Crystal, Symmetry, System, Functional, Remark, Result, measured
β-silver orthovanadate, -, -, PBEsol, -, volume 14.7 Å³ per atom, "Ag3VO4 (C2/c): volume = 14.55 Å³/atom (153 K, diffraction)"
In2GaAlO6, R3, +2% biaxial strain in the (0001) plane, SevenNet-0 (machine-learned potential), -, "energy relative to the unstrained cell 9.404 meV/atom; mean in-plane stress, positive in tension 6.594 GPa", -
gamma-germanium nitride, Fd-3m, -, SCAN, -, volume 9.9 Å³ per atom, -
As2FeAlO6, Pmm2, -, rev-vdW-DF2, -, net magnetic moment 0.50 μB per atom, -
PtPdSi2, Pmn21, -, TPSS, -, density of states within about 0.2 eV of the Fermi level 0.268 states/eV per atom, -
HfSnS2Se2, P3m1, -, LAK, doubtful: it includes the strain energy of another functional's geometry, formation energy -1.03 eV per atom, -
AuAg3, Cmmm, -, EAM (force field), -, volume 16.8 Å³ per atom, -
TaNbO5, Pm, "biaxial ε∥ = +1.6%, (001) plane", r2SCAN, -, volume 14.1 Å³ per atom, -
PtNi3GeSi3, Pm, under an applied pressure of 2 GPa, PBEsol, -, longest distance from Ni to its first shell of neighbours 2.796 Å; change in volume -1.094 %, -
ordered Ge0.5Si0.5C, P-6m2, -, LDA, without LO-TO splitting, highest zone-center phonon frequency 958 cm⁻¹, -
AlB4N4P, Cm, under an applied pressure of 7.5 GPa, rev-vdW-DF2, -, density 2.871 g/cm³; mean distance to the nearest neighbour 1.519 Å; shortest distance from N to its first shell of neighbours 1.377 Å; longest distance from N to its first shell of neighbours 1.574 Å; change in volume -19.21 %, -
MoW3S2Se6, -, "two-dimensional crystal, biaxial in-plane strain ε = +1%", GFN1-xTB (tight binding), -, "hole mass (harmonic mean over directions) 0.839 m_e; energy relative to the unstrained cell 2.271 meV/atom; mean in-plane stress, positive in tension 1.142 N/m", -